InTe [P-6m2, hexagonal] by PET-MAD-S 1.6+D3(BJ) (machine-learned potential) -> V/N 35.2 Å3/atom [experimental value: InTe (Fm-3m): volume 29.22 Å³/atom (diffraction)]
Mg3CdZn2O6 [P1, triclinic] by LDA -> V/N 12.3 Å3/atom
Pb2MoWO8 [I-4, tetragonal] by LDA -> V/N 14.3 Å3/atom
Li2NbBiO6 [R-3, rhombohedral] by PBEsol -> V/N 11.2 Å3/atom